formula  symmetry  case  measured  method  remark  result
Ni2TiIn  Fm-3m, No. 225  -  -  BLYP  -  volume 15.0 Å³/atom
tetragonal GdC2  -  -  -  vdW-DF2  -  spin moment of Gd 6.79 μB
BiO(IO3)  Pca21  -  volume = 14.96 Å³/atom (296 K, diffraction)  rev-vdW-DF2  -  volume 14.9 Å³/atom
AgAuTe4  P2/c, No. 13  -  -  DFT-PBEsol  -  elastic constant C33 97.3 GPa; elastic constant C44 19.2 GPa; elastic constant C66 36.1 GPa
K2Si4O9  P63/m, No. 176  -  -  DFT (LDA)  -  calculated band gap 4.87 eV
hexagonal Pd2Si  -  -  -  MS2  -  net magnetic moment 0.00 μB/atom
La4FeSb2Se10  Pbcm, No. 57  -  -  r2SCAN+rVV10  in its own antiferromagnetic order  net magnetic moment 0.00 μB/atom
K2CrO4  Pnma  -  a = 7.663, b = 5.922, c = 10.388 Å (diffraction, on the paper's own axes)  r2SCANh  -  lattice constant a 7.619 Å; lattice constant b 5.847 Å; lattice constant c 10.333 Å
beta-UO3  -  -  band gap = 2.17 eV (experimental value quoted from Idriss)  vdW-DF-cx  -  calculated band gap 1.44 eV
Ca3Cr2Si3O12 garnet  -  -  -  BEEF-vdW  -  spin moment of Cr 2.46 μB
beta-K2SO4-type Ba2SiO4  -  -  formation enthalpy = -2287.8 kJ/mol (298 K)  DFT-r2SCAN  -  formation energy -3.24 eV/atom
half-Heusler TiNiSn  F-43m, No. 216  -  a = 5.93 Å (half-Heusler, powder)  rVV10  -  lattice constant a 5.977 Å
KAg11V4O16  Pbca  -  -  DFT-PBE  -  lattice constant a 10.414 Å; lattice constant b 17.375 Å; lattice constant c 10.756 Å
cubic spinel CdCr2O4  -  -  -  HSE06+D3  -  static dielectric constant 9.4
CeRu4P12  Im-3  -  a = 8.038 Å (X-ray diffraction)  r2SCAN+rVV10  -  lattice constant a 8.048 Å
gamma-CsPbI3  -  -  -  r2SCAN0  -  calculated least direct gap 3.16 eV
BaHgS2  Pmc21, No. 26  structure from r2SCAN with the rVV10 vdW correction  -  DD-RSH-CAM with spin-orbit coupling  -  calculated least direct gap 2.46 eV
orthorhombic perovskite LaScO3  -  -  volume = 13.31 Å³/atom (diffraction)  rev-vdW-DF2  -  volume 13.3 Å³/atom
FeCr2O4  Fd-3m  -  shear modulus = 104.9 GPa (chromite, spinel, single crystal, 298 K), C11 = 322.5 GPa (chromite, single crystal, 298 K), C12 = 144 GPa (chromite, spinel, single crystal, 298 K)  DFT-PBEsol  -  isotropic shear modulus 59.6 GPa; isotropic Young's modulus 162 GPa; isotropic Poisson's ratio 0.362; elastic constant C11 261 GPa; elastic constant C12 163 GPa; elastic constant C13 163 GPa
tetragonal rutile SnO2  -  -  -  r2SCAN+D3  the highest of several in any direction  LO phonon at Γ 752 cm⁻¹
Zr3Al  Pm-3m  -  -  r2SCAN+D3  -  spin moment of Zr 0.00 μB
Cd4As2Br3  Pa-3  -  -  vdW-DF-cx  -  calculated least direct gap 1.05 eV
Y-CsSnI3  -  -  -  r2SCAN+rVV10  -  cohesive energy 2.79 eV per atom
Cr2SiO4  Fddd, No. 70  -  -  HSE06+D3  D3 may have made this false  formation energy -2.46 eV/atom
Ba3ThSe7  Imm2  -  -  AM05  -  volume 31.0 Å³/atom
NdFeO3  Pnma, No. 62  -  -  optB86b-vdW  in its own antiferromagnetic order; 4f moments left out  net magnetic moment 0.00 μB/atom
A15 Cr3Ir  -  -  -  vdW-DF2  in its own antiferromagnetic order  net magnetic moment 0.00 μB/atom
Ba2BiInS5  Cmc21, No. 36  -  -  DFT-HSE06  -  formation energy -1.39 eV/atom
FeB-type YPt  -  -  -  DFT-PBE  -  volume 22.3 Å³/atom
scheelite HfGeO4  -  -  bulk modulus = 242 GPa (high-pressure angle-dispersive powder X-ray diffraction)  PET-MAD, Reuss's bound at 300 K, on a structure that the potential relaxed and DFT didn't  -  bulk modulus 226 GPa
antifluorite Mg2Ge  Fm-3m, No. 225  -  Debye temperature = 492 K (from elastic constants measured by sound velocities at 80-300 K)  DFT-r2SCAN  -  longitudinal speed of sound 6.28 km/s; transverse speed of sound 4.00 km/s; Debye temperature 472 K
chalcopyrite ZnSnP2  I-42d, No. 122  -  -  BEEF-vdW  -  isotropic shear modulus 38.4 GPa; isotropic Young's modulus 95.8 GPa; isotropic Poisson's ratio 0.246; elastic constant C11 96.8 GPa; elastic constant C12 45.8 GPa; elastic constant C13 45.6 GPa